DFT results

Compound  Symmetry  Method  r²SCAN energy gap with spin-orbit interaction [eV]  observed
potassium strontium vanadate  Pnma  r2SCAN + spin-orbit coupling  4.28  -
silicon  Pbam  r2SCAN + spin-orbit coupling  1.14  Si (Fd-3m): band gap 1.09 eV (pure)
BiSbF8  P21/m  r2SCAN + spin-orbit coupling  4.07  -
Hg<sub>3</sub>As<sub>2</sub>Br<sub>2</sub>  P-1  r2SCAN + spin-orbit coupling  1.04  -
Nb3SBr4Cl3  P3m1  r2SCAN + spin-orbit coupling  1.03  -
C<sub>2</sub>H<sub>6</sub>BaN<sub>4</sub>O<sub>5</sub>  P2<sub>1</sub>/c  r2SCAN + spin-orbit coupling  4.80  -
BaSr<sub>3</sub>Sn<sub>4</sub>O<sub>12</sub>  Pm  r2SCAN + spin-orbit coupling  2.38  -
AgH<sub>2</sub>As<sub>3</sub>O<sub>9</sub>  P-1  r2SCAN + spin-orbit coupling  1.39  -
BiMg<sub>2</sub>O<sub>2</sub>(PO<sub>4</sub>)  Pnma  r2SCAN + spin-orbit coupling  3.87  -
C<sub>14</sub>H<sub>16</sub>F<sub>2</sub>N<sub>2</sub>O<sub>3</sub>  P-1  r2SCAN + spin-orbit coupling  3.62  -
KNa3MoO5  C2/m  r2SCAN + spin-orbit coupling  3.42  -
K<sub>2</sub>HfGe<sub>2</sub>O<sub>7</sub>  C2/c  r2SCAN + spin-orbit coupling  4.75  -
Ag<sub>3</sub>Cu<sub>3</sub>P<sub>2</sub>S<sub>8</sub>  P1  r2SCAN + spin-orbit coupling  1.46  Ag1.5Cu1.5PS4 (alloy, Pmn21): band gap 2.37 eV (diffuse reflectance)
(H<sub>3</sub>S)(BF<sub>4</sub>)  P-1  r2SCAN + spin-orbit coupling  7.62  -
AuInTe<sub>2</sub>  Pbcn  r2SCAN + spin-orbit coupling  1.22  -
orthorhombic cadmium titanate  Pnma  r2SCAN + spin-orbit coupling  2.60  band gap 2.8 eV (powder, diffuse reflectance)
TlRuO<sub>4</sub>Cl  C2/m  r2SCAN + spin-orbit coupling  0.76  -
Cs<sub>2</sub>NiCdH<sub>6</sub>  Fm-3m  r2SCAN + spin-orbit coupling  1.93  -
ordered Hg<sub>0.5</sub>Zn<sub>0.5</sub>S  Cm  r2SCAN + spin-orbit coupling  0.89  -
Rb<sub>3</sub>Ac<sub>2</sub>BiSe<sub>6</sub>  C2/m  r2SCAN + spin-orbit coupling  2.39  -
KPdAsS<sub>4</sub>  I4/mcm  r2SCAN + spin-orbit coupling  1.52  -
In<sub>2</sub>GeS  I-42d  r2SCAN + spin-orbit coupling  0.39  -
SrSn<sub>2</sub>Se<sub>4</sub>  I222  r2SCAN + spin-orbit coupling  1.10  -
Al<sub>2</sub>TeO<sub>6</sub>  P4<sub>2</sub>/mnm  r2SCAN + spin-orbit coupling  3.07  -
calcium disulfide  I4/mcm  r2SCAN + spin-orbit coupling  1.46  -
Y<sub>2</sub>AgAuS<sub>4</sub>  P-6m2  r2SCAN + spin-orbit coupling  2.01  -
cubic K₂AgGaF₆  Fm3̄m, cubic  r2SCAN + spin-orbit coupling  2.79  -
BaHgO<sub>2</sub>  R-3m  r2SCAN + spin-orbit coupling  2.89  -
Na<sub>8</sub>HfSb<sub>4</sub>  Fd-3m  r2SCAN + spin-orbit coupling  1.57  -
PdSnSe<sub>4</sub>  C2/m  r2SCAN + spin-orbit coupling  0.10  -
silver hexafluorotantalate  P-31c  r2SCAN + spin-orbit coupling  3.69  -
Ag<sub>3</sub>TaTe<sub>4</sub>  P-43m  r2SCAN + spin-orbit coupling  1.33  -